NaBiS2 [R-3m] | DFT-HSE06 | computed E_gap 2.2 eV; vs experiment: NaBiS2 (alloy, Fm-3m): band gap 1.4 eV (nanostructure, optical absorption)
barium titanate (BaTiO₃) [Cmm2, No. 35], neutral missing oxygen atom (5-fold site), under +2.4% of biaxial strain in the (110) plane, 40-atom cell, from the pure elements | DFT-r2SCAN | E_form 6.0 eV
Ga2AlPAs2 [I-4m2], neutral P-on-Ga antisite, 30-atom cell | HSE06@PBE | computed widest band gap in the vicinity of the Fermi level 0.905 eV | computed HOMO-LUMO gap 0.756 eV
HfTiGe₂Si₂ [F222, No. 22], (110) face, 6.5 Å film | DFT-PBEsol | E_vac − EF 4.6 eV
galena (lead sulfide) | PET-MAD-S 1.6 (machine-learned potential) | E_f -0.7 eV/atom; vs experiment: formation enthalpy -0.5203 eV/atom (298 K)
In₂Al₃GaN₆ (indium aluminum gallium nitride) [Cm, No. 8] | DFT-PBEsol (remark: doubtful: it includes the strain energy of another functional's geometry) | E_f -0.7 eV/atom
intermetallic IrRh [Pmmm, No. 47], (110) face, 6.7 Å film | MS2 | DOS near EF (about ±0.2 eV) 1.412 states/eV per atom
Mo₄S₂Se₅Te [P3m1, No. 156], chlorine at the sulfur position (site 1 of 2), 1 in 6 | PBE+D3(BJ) | computed HOMO-LUMO gap 0.000 eV
pyrochlore cadmium pyroantimonate, neutral missing oxygen atom (4-fold site), 44-atom cell | DFT-PBEsol | mean outward NN displacement Δr around the defect 0.082 angstrom | displacement d_max of the most displaced host atom 0.085 angstrom
In₂GaAlO₆ (indium gallium aluminum oxide) [R3, No. 146], neutral hydrogen in an interstitial position, 40-atom cell, from the pure elements | MACE-MPA-0 (machine-learned potential) | E_form 0.4 eV
Ti3NbLi4 [Im-3m] | DFT-PBEsol | incompressibility 67 GPa
spinel cobalt gallate, neutral lithium in an interstitial position, 28-atom cell | DFT-r2SCAN | total spin magnetic moment of the cell 0.927 μ_B | largest on-site spin moment 2.549 μ_B
HfSiO4 [I41md] | DFT-PBEsol | volume 10 A^3/atom; vs experiment: HfSiO4 (I41/amd): volume 10.73 Å³/atom (diffraction)
RbAgHfTe3 [P21/m] | PET-MAD-S 1.6 (machine-learned potential) | E_f -0.9 eV/atom
tantalum carbide (TaC) [P6₃mc, No. 186], gallium at the tantalum position (site 2 of 2), 1 in 16 | vdW-DF-cx | DOS near EF (about ±0.4 eV) 0.425 states/eV per atom
WGeSi [Amm2, No. 38] | PW91 | DOS near EF (about ±0.4 eV) 0.199 states/eV per atom
L12 Fe3Ga [Pm-3m] | WC | computed E_gap 0.0 eV
bismuth oxide (Bi₂O₃) [R3̄c, No. 167], (0001) face, 6.9 Å film | DFT-PBEsol | E_vac − E_VBM 4.0 eV
intermetallic CoNi₄ [C2/m, No. 12] | DFT-r2SCAN | DOS near EF (about ±0.2 eV) 1.100 states/eV per atom | spin polarization near the Fermi level -75.18 % | largest on-site spin moment 1.908 μ_B
CoNi₃Si₂ (cobalt nickel silicide) [P2₁/m, No. 11], (010) face, 5.5 Å film | DFT-PBEsol | surface formation energy 2.5 J/m2
β-gallium(III) selenide, germanium at the gallium position (site 1 of 2), 8.33% Ge | DFT (LDA) (remark: doubtful) | total spin magnetic moment of the cell 0.000 μ_B | largest on-site spin moment 0.000 μ_B
K₃B₂Ta₂NbO₁₂ [Amm2, No. 38], neutral missing oxygen atom (site 4 of 7), 40-atom cell | DFT-PBEsol | mean outward NN displacement Δr around the defect 0.061 angstrom | displacement d_max of the most displaced host atom 0.199 angstrom
SnGe2SeTe2 [Cm], (010) surface, 10.4 Å film | DFT-PBEsol | surface formation energy 0.4 J/m2
Nb₂CP MAX phase, bromine at the phosphorus position, 1 in 8 | DFT-PBEsol | substitution energy E_sub 2.1 eV
hafnium titanate (HfTiO₄) [P4/nbm, No. 125] | DFT-PBEsol | ω_max(Γ) of the simulation cell 750.4 cm⁻¹
PbSiGe₂ [P3m1, No. 156], (112̄0) face, 8.3 Å film | PET-OMat-S (machine-learned potential) | surface formation energy 0.5 J/m2
Au4Al5Zn3 [P-42m], neutral Au-on-Zn antisite (next to 2 Al, 4 Au and 4 Zn), 24-atom cell, from the pure elements | DFT-r2SCAN (remark: doubtful: it includes the strain energy of another functional's geometry) | E_form 0.3 eV
Pt₂GeSi [P2₁/m, No. 11] | PET-OMat-S (machine-learned potential) | volume 16 A^3/atom
Al₂In₂PAs₂Sb [Cmmm, No. 65] | DFT-PBEsol | DOS near EF (about ±0.4 eV) 0.429 states/eV per atom
NaCl-type strontium sulfide, scandium at the strontium position, 1 in 16 | DFT-PBE (remark: doubtful: the moment doesn't fit the electron count, so bands are partly filled on this k-mesh) | total spin magnetic moment of the cell 0.778 μ_B | largest on-site spin moment 0.246 μ_B
L12-ordered AgAu₃ | WC | E_f -0.1 eV/atom
potassium tetrafluoroaluminate (KAlF₄) [I4̄m2, No. 119], (100) face, 7.3 Å film | HSE06@PBE | CBM depth below vacuum 2.4 eV